{"compound": "Sn2SSe", "space_group": "R-3m", "method": "HSE", "remark": "doubtful: the k-points may have missed a band edge, or a crossing of bands", "calculated Eg^dir [eV]": 0.338}
{"compound": "trigonal BiSbTe", "space_group": "P3m1, no. 156", "method": "PET-MAD-S 1.6 (machine-learned potential)", "Voigt–Reuss–Hill shear modulus [GPa]": 11.42, "VRH-averaged elastic modulus E [GPa]": 29.30, "second-order elastic constant C11 [GPa]": 55.54, "second-order elastic constant C12 [GPa]": 18.56, "second-order elastic constant C13 [GPa]": 18.32, "second-order elastic constant C33 [GPa]": 18.32}
{"compound": "wurtzite aluminum antimonide(11-20)", "system": "10.9 Å thick film", "method": "rSCAN", "surface energy [J/m^2]": 0.58}
{"compound": "tetragonal YRh2Si2", "space_group": "I4/mmm, no. 139", "system": "Pt_{Rh} defect, 1/10 substitution", "method": "rSCAN", "near-Fermi-level density of states (DOS, window half-width ≈ 0.4 eV) [states/eV per atom]": 0.421}
{"compound": "orthorhombic SnPb2SiCGe3(010)", "space_group": "Amm2, no. 38", "system": "12.4 Å thick film", "method": "PET-OMat-S (machine-learned potential)", "surface energy [J/m^2]": 0.63}
{"compound": "α-Sr2VO4", "method": "PET-OMat-S (machine-learned potential)", "volume [Å³ per atom]": 13.9, "lab value": "volume = 13.22 Å³/atom (diffraction)"}
{"compound": "triclinic Na4CuPdF8", "space_group": "P-1, no. 2", "system": "neutral V_{F} defect (site 3 of 4), supercell size: 28 atoms", "method": "HSE", "remark": "doubtful", "calculated largest eigenvalue gap in the neighborhood of the Fermi level [eV]": 2.509}
{"compound": "2H-SnS2", "space_group": "P-3m1", "system": "sheet, 1 layer", "method": "PBE+D3(BJ)", "conduction-band effective mass [m_e]": 0.38}